When Mg2ScPd3 in P4/mmm, No. 123 (+3% uniaxial strain along [110]) is calculated with sX-LDA, the computed band gap is 0.0 eV.
When Li2MgBr4 in Cmmm, No. 65 is calculated with DD-RSH-CAM, the computed band gap is 7.3 eV.
When TlSiP in R3m, No. 160 (on the lattice of AlSiP) is calculated with DFT-LDA (remark: doubtful: the gap is so narrow that the bands may be crossed or inverted), the computed band gap is 0.0 eV.
When Cs2CdZnP2 in P-6m2 is calculated with MS2, the computed band gap is 0.4 eV.
When CaClI in C2/m, No. 12 (-3% uniaxial strain along [001]) is calculated with HISS, the computed band gap is 5.8 eV.
When BaAl2Te4 in P4/nbm, No. 125 is calculated with hybrid DFT (HSE06), the computed band gap is 2.3 eV.
When Sr2GeAl7 in P-4m2, No. 115 is calculated with hybrid DFT (HSE06), the computed band gap is 0.0 eV.
Experimentally, unstrained Ca3Ti2O7 (Cmc21) has a band gap of 3.94 eV (single crystal, 300 K, optical absorption). When Ca3Ti2O7 in I4/mmm, No. 139 (on the lattice of Sr3Ti2O7) is calculated with hybrid DFT (HSE06), the computed band gap is 3.4 eV.
We ran hybrid DFT (HSE06) on CaLaPt2Zn2 in P-3m1 (on the lattice of SrLaPt2Zn2) and found that its computed band gap is 0.0 eV.
When CdZn2Te3 in Cc, No. 9 (-0.75% biaxial strain in the (001) plane) is calculated with DFT (PBEsol), the computed band gap is 1.0 eV.
When Sn2Si2CGe3 in Amm2, No. 38 (-4.5% uniaxial strain along [001], other dimensions held) is calculated with hybrid DFT (HSE06), the computed band gap is 0.0 eV.
When Ti2N (dititanium nitride) in P-3m1, No. 164 (on the lattice of Hf2N) is calculated with WC, the computed band gap is 0.0 eV.
When W4C2SiGe in P-6m2 (on the lattice of Ta4C2SiGe) is calculated with DFT (PBEsol), the computed band gap is 0.0 eV.
When Ba2ZrFeO6 in Fm-3m, No. 225 is calculated with SCAN, the computed band gap is 0.0 eV.
We ran hybrid DFT (HSE06) on Ca2PtSe in P4/mmm, No. 123 and found that its computed band gap is 1.6 eV.
We ran revM11 on BaY2O4 (barium yttrium oxide) in Fd-3m, No. 227 (+0.75% biaxial strain in the (110) plane) and found that its computed band gap is 9.8 eV.
When Ca2Sn2SiP in P4mm, No. 99 is calculated with HSE03, the computed band gap is 0.0 eV.
We ran HISS on Al6SbAsTe4 in C2/m, No. 12 and found that its computed band gap is 0.0 eV.
We ran hybrid DFT (HSE06) on Sc6Bi3SbTe2 in C2, No. 5 and found that its computed band gap is 0.0 eV.
We ran HSE12s on CaMg3Se4 in Cm (-3.6% uniaxial strain along [010]) and found that its computed band gap is 3.5 eV.
We ran DD-r2SCANH on Hf2TiSiO8 in I-4m2, No. 119 (at 3 GPa) and found that its computed band gap is 6.6 eV.
When CoI3 in R-3 is calculated with PBEsol+DMFT, the computed band gap is 0.6 eV.
We ran hybrid DFT (HSE06) on Au2Cu in P4/nmm, No. 129 and found that its computed band gap is 0.0 eV.
When CdHgS2 in C2, No. 5 is calculated with optB86b-vdW, the computed band gap is 0.8 eV.